At the r2SCAN0 level, Y<sub>2</sub>ScInN<sub>4</sub> [C2/m] (uniaxially strained by +1.2% along [001]) shows a calculated band gap of 2.92 eV.

At the TPSS level, TiSiO<sub>4</sub> [Pmma] (under biaxial strain of +2.25% in the (001) plane) shows a calculated band gap of 3.37 eV.

According to HSE06@PBE, BaIn<sub>2</sub>P<sub>2</sub> [P6<sub>3</sub>/mmc] has a calculated band gap of 0.74 eV.

According to PBEsol, ZrNi<sub>4</sub>In [F-43m] has a calculated band gap of 0.00 eV.

In experiments on unstrained ZrO2 (tetragonal, P42/nmc), the band gap is 5.8 eV. According to HSE06@PBE, tetragonal ZrO<sub>2</sub> (under biaxial strain of -1% in the (001) plane) has a calculated band gap of 6.15 eV.

At the PBEsol+D3 level, a two-dimensional (2D) nanosheet of BiTeI (biaxially strained in plane by +0.75%) shows a calculated band gap of 1.48 eV.

As measured, Sr2CaMoO6 (P21/c) has an optical gap of 2.7 eV (at room temperature, from the onset of optical absorption). At the GW (G0W0 from PBE) level, Sr2CaMoO6 [Fm-3m] shows a calculated band gap of 3.44 eV.

According to HSE03, CsRbGeI<sub>6</sub> [F-43m] has a calculated band gap of 0.00 eV.

Measurements on SiO2 (P42/mnm) at ambient pressure find an optical gap of 8.75 eV (single crystal, 290 K, optical absorption threshold). At the HSEsol level, stishovite (SiO<sub>2</sub>) [P4<sub>2</sub>/mnm] (pressurized to 4 GPa) shows a calculated band gap of 7.68 eV.

At the HSE06@PBE level, cubic perovskite CsPbBr<sub>3</sub> shows a calculated band gap of 2.39 eV.

At the LDA level, LiCaHfNbO<sub>6</sub> [F-43m] shows a calculated band gap of 2.50 eV.

According to PBE, TiMo<sub>3</sub>N<sub>4</sub> [P-6m2] (under biaxial strain of +1% in the (11-20) plane) has a calculated band gap of 0.00 eV.

In the lab, ZnCu (Pm-3m) shows a band gap of 0 eV (metallic, no gap). At the LDA level, β′-ZnCu shows a calculated band gap of 0.00 eV.

At the GW (G0W0 from PBE) level, CuGaCl4 [Cmmm] (at 6 GPa) shows a calculated band gap of 1.19 eV.

According to LDA, SrLa [Cmmm] has a calculated band gap of 0.00 eV.

According to PBE0, Cs<sub>2</sub>MnS<sub>2</sub> [Ibam] (remark: not the ground state) has a calculated band gap of 3.71 eV.

According to PBEsol, NaBaZrTaO<sub>6</sub> [F-43m] has a calculated band gap of 2.71 eV.

According to PBEsol, ScGa<sub>2</sub>AlN<sub>4</sub> [P-42m] (pressurized to 16 GPa) has a calculated band gap of 2.97 eV.

Experimentally, HfO2 (P21/c) has a band gap of 6.0 eV (monoclinic, approximate). At the r2SCAN level, monoclinic HfO<sub>2</sub> [P2<sub>1</sub>/c] shows a calculated band gap of 4.54 eV.

According to HSE06@PBE, InAl7N8 [P4/mmm] (+2% biaxial strain in the (001) plane) has a calculated band gap of 3.74 eV.

At the HSE06@PBE level, a two-dimensional (2D) nanosheet of WMo<sub>3</sub>S<sub>8</sub> (uniaxial strain of +4.5% parallel to the shortest primitive vector) shows a calculated band gap of 1.83 eV.

According to WC, Cd<sub>2</sub>ZnTe<sub>3</sub> [I-4m2] has a calculated band gap of 0.53 eV.

According to PBE, LiAg<sub>2</sub> [Fd-3m] has a calculated band gap of 0.00 eV.

According to PBEsol+D3, Al<sub>8</sub>Se<sub>5</sub>S<sub>3</sub> [P3m1] (constrained to the Ga<sub>8</sub>Se<sub>5</sub>S<sub>3</sub> lattice) has a calculated band gap of 0.94 eV.

According to HSE06, SnGeTe<sub>2</sub> [Cm] has a calculated band gap of 0.22 eV.

When MgZn2O3 (alloy, P63mc) is measured, the band gap is 3.99 eV (film, optical transmission). At the GW (G0W0 from PBE) level, MgZn<sub>2</sub>O<sub>3</sub> [P3m1] (pressurized to 4 GPa) shows a calculated band gap of 2.80 eV.

At the HSE06@PBE level, In5GaSe5S [P3m1] (+1.5% uniaxial strain along [1-100]) shows a calculated band gap of 0.70 eV.

Experiment gives CuWO4 (P-1) a band gap of 2.3 eV (triclinic, wolframite-related, 300 K, optical absorption). According to HSE06, CuWO<sub>4</sub> [P-1] has a calculated band gap of 2.79 eV.

At the r2SCAN+rVV10 level, WMoTe4 [P-6m2] (at 4 GPa) shows a calculated band gap of 0.63 eV.

At the PBE level, HfMo<sub>2</sub>N<sub>3</sub> [C2/m] (+1.6% strain along the [010] axis, no transverse cell relaxation) shows a calculated band gap of 0.00 eV.

At the rVV10 level, Mg<sub>4</sub>HfTiO<sub>8</sub> [C2/m] shows a calculated band gap of 2.96 eV.

At the LAK level, MnBO<sub>3</sub> [R-3] shows a calculated band gap of 0.55 eV.